formula & space group & system & functional & remark & result & experiment \\
\hline
Ga2GeN4Zn & I-42m, #121 & - & HSE06+D3 & - & calculated direct band gap 3.16 eV; calculated band-gap energy (incl. SOC) 3.16 eV; calculated density 6.24 g cm⁻³; formation energy ΔEcp relative to the most competing phases 9 meV/atom & Ga2GeN4Zn (alloy, P63mc): band gap 3.02 eV \\
Ca5Ni2Sb & I4/mcm, #140 & - & DFT-PBEsol & - & B0 39 GPa & - \\
AuInLi6 & R-3m, #166 & - & r2SCAN+rVV10 & - & B0 30 GPa & - \\
Ho6Ga2Al & Immm & - & DFT (r2SCAN) & - & calculated density 8.14 g cm⁻³; D(EF) 0.46 per eV per atom & - \\
AsBiCa2O6 & Cmc2_1, #36 & - & G0W0 with spin-orbit coupling & - & calculated energy band gap 5.04 eV & - \\
AsO5P & P2_12_12_1, #19 & (021)-oriented surface & DFT (r2SCAN) & perhaps lowered by a distortion & surface energy γ 1.14 J/m^2 & - \\
Fe2Si3 & P-3m1, #164 & - & DFT (r2SCAN) & - & B0 226 GPa & - \\
LuO4Y & Cm, #8 & - & PBEsol ΔSCF, scaled to measurement & - & estimated position of the lowest-energy 4f–5d absorption of trivalent cerium 2.94 eV & - \\
Se2TeZn3 & Cc, #9 & - & derived from HSE06, and from the study of doping limits (r2SCAN+rVV10, against HSE06's band edges) & - & width of the Fermi-level window between the doping limits 2.58 eV & - \\
Sc2Ni2In & P4/mbm & (111) surface, no spin & DFT (r2SCAN) & - & workfunction 3.70 eV & - \\
BFe6P & C2, #5 & (20-1)-oriented surface & RPBE & - & RPBE molecular adsorption energy of N2 -0.29 eV & - \\
Mg12Pt7Sr2 & P-6, #174 & (12-30)-oriented surface & DFT (r2SCAN) & - & surface energy γ 1.00 J/m^2 & - \\